Computed values

GeSi2O6 [C2], +3% biaxial strain in the (001) plane, other dimensions held by HSEsol => computed lowest direct band-gap energy E_dir 6.505 eV
ordered Hf₀.₇₅Zr₀.₂₅O₂ [P4̄3m, cubic] by GW (G₀W₀@PBE) => computed lowest direct band-gap energy E_dir 5.767 eV
Ta₂S₅ [Pbam, orthorhombic] by DFT (r2SCAN) => computed lowest direct band-gap energy E_dir 0.653 eV
BAlP₂ [P3m1, trigonal] by hybrid DFT (HSE06) => computed lowest direct band-gap energy E_dir 2.118 eV
Sr₂SnTiO₆ [Pmm2, orthorhombic] by DFT (PBE) => computed lowest direct band-gap energy E_dir 2.924 eV
h-BN, at a pressure of 3 GPa by rev-vdW-DF2 => computed lowest direct band-gap energy E_dir 3.243 eV; vs measured: BN (hexagonal (h-BN), P63/mmc): smallest direct gap = 6.45 eV (film, doped, 300 K, photocurrent excitation spectroscopy)
Cs2ZrBrI5 [I4mm] by HSEsol => computed lowest direct band-gap energy E_dir 2.400 eV
ordered InAl₀.₅Ga₀.₅O₃ [Cm, monoclinic], +1.6% (001) biaxial strain by DFT-LDA => computed lowest direct band-gap energy E_dir 1.733 eV
Cu4OS [P-43m], -2% uniaxial strain along [111] by GW (G₀W₀@LDA) => computed lowest direct band-gap energy E_dir 1.727 eV
Sc₂YAl₃O₉ [Cmmm, orthorhombic], at a pressure of 6 GPa by GLLB-SC => computed lowest direct band-gap energy E_dir 4.324 eV
BaPbZr₂O₆ [P4/mmm, tetragonal], at a pressure of 9 GPa by HSE06@PBE => computed lowest direct band-gap energy E_dir 4.967 eV
ordered In₀.₅Al₁.₅O₃ [R3, rhombohedral], -2% (0001) biaxial strain by DFT (PBEsol) => computed lowest direct band-gap energy E_dir 3.906 eV
CuBS₂ [I4̄2d, tetragonal] by hybrid DFT (HSE06) => computed lowest direct band-gap energy E_dir 2.763 eV; vs measured: band gap = 3.61 eV (powder, UV-Vis diffuse reflectance)
ZnPbSSe [P3m1, trigonal] by HSE06@PBE => computed lowest direct band-gap energy E_dir 2.162 eV
ordered Ge₀.₅Si₀.₅C [P3m1, trigonal], +3.6% (112̄0) biaxial strain by WC => computed lowest direct band-gap energy E_dir 3.055 eV
CaSb₂TiS₆ [R3, rhombohedral] by DFT (PBE) => computed lowest direct band-gap energy E_dir 0.897 eV
CdTe, at a pressure of 3 GPa by PBE0@PBE => computed lowest direct band-gap energy E_dir 2.130 eV; vs measured: CdTe (sphalerite, F-43m) at ambient pressure: band gap = 1.5 eV (at Γ)
LiBaBi [P6̄m2, hexagonal] by GW (G₀W₀@LDA) => computed lowest direct band-gap energy E_dir 0.676 eV
PbSnBr4, sheet by DFT (PBE) => computed lowest direct band-gap energy E_dir 2.652 eV
Mo4Se7S, sheet, +2% biaxial strain in its plane by DFT (PBEsol) => computed lowest direct band-gap energy E_dir 1.397 eV
K₅AuAs₂ [P6₃/mmc, hexagonal], +0.8% (101̄0) biaxial strain by PBE+D4 => computed lowest direct band-gap energy E_dir 0.420 eV
GaBP2 [P-4m2], on the lattice of AlBP2 by HSEsol => computed lowest direct band-gap energy E_dir 1.475 eV
ordered Ge₀.₅Si₀.₅O₂ [I4̄, tetragonal], -3% uniaxial strain parallel to [100] by GW (G₀W₀@PBE) => computed lowest direct band-gap energy E_dir 7.788 eV
GaInO3 [R-3], on the lattice of ScInO3 by DFT (PBEsol) => computed lowest direct band-gap energy E_dir 1.231 eV; vs measured: unstrained GaInO3 (β-Ga2O3 type, C2/m): band gap = 3.3 eV (approximate)